| Formula | Space group | System | expt. | Method | Remark | Result |
|---|---|---|---|---|---|---|
| MoVTa2C4 | R3m | - | - | hybrid DFT (HSE06) | - | formation enthalpy -0.44 eV per atom |
| TlHgCuTe3 | Cm | - | - | PET-OMAD-S (machine-learned potential) | - | minimum optical phonon frequency ω_min at the Γ point (imaginary modes negative) 23.24 cm⁻¹; κ_l,avg (300 K) 1.625 W m-1 K-1; isotropic average of the lattice thermal conductivity tensor at 300 K in the absence of isotopic disorder 1.630 W m-1 K-1 |
| CaF2-type platinum dialuminide | - | strained +2.25% in shear between [001] and [110] | - | PET-MAD-S 1.6 (machine-learned potential) | without LO-TO splitting | highest-frequency Γ mode without LO–TO splitting 286 cm⁻¹ |
| Zr2HfC | C2/c | - | - | DFT-PBEsol | - | mean density of states in a window of roughly ±0.4 eV centred on E_F 0.840 states/eV per atom; Γ-point frequency of the computational cell's topmost phonon branch 588.4 cm⁻¹; ΔH_mix relative to Zr3C (Immm) and Hf3C (Immm) 5.378 meV per atom |
| InPdPtSc | F-43m | -2.4% biaxial strain parallel to (111) | - | hybrid DFT (HSE06) | - | mean density of states in a window of roughly ±0.2 eV centred on E_F 0.371 states/eV per atom; mean carrier speed at the Fermi energy 8.407 10⁵ m/s; ΔE vs. the undeformed cell 17.20 meV per atom; mean in-plane stress σ_∥ (positive = tensile) -6.722 GPa |
| TlHSe | I4mm | - | - | r2SCAN+rVV10 | - | formation enthalpy -0.15 eV per atom |
| ZnMg5O6 | R32 | -1% biaxial strain parallel to (0001) | - | DFT (r2SCAN) | - | volume per atom 10.9 Å3/atom |
| MgMoO4 | I41/amd | - | MgMoO4 (C2/m): band gap = 4.97 eV (single crystal, optical absorption edge) | HSEsol | - | computed smallest valence-to-conduction band gap at the same k-point 5.145 eV |
| SnC2N2S2 | P-1 | - | optical gap = 3.37 eV (powder, diffuse reflectance) | DFT (LDA) | - | computed band-gap energy 2.26 eV |
| Al3In4P4Sb3 | R3m | - | - | DFT-PBEsol | - | C44 25.23 GPa; Poisson's ratio (Voigt–Reuss–Hill average) 0.292; Vickers hardness H_V from an empirical formula 4.326 GPa; longitudinal sound velocity v_l (polycrystalline) 4.630 km/s; polycrystalline shear wave velocity 2.510 km/s; Θ_D (elastic) 278.5 K |
| CsAuF6 | R-3m | +1% biaxial strain in the (0001) plane | - | hybrid DFT (HSE06) | - | computed smallest valence-to-conduction band gap at the same k-point 4.766 eV |
| NiRu3Mo2 | P-6m2 | strained +4.5% in shear between [11-20] and [1-100] | - | hybrid DFT (HSE06) | - | magnetic moment 0.17 μ_B/atom |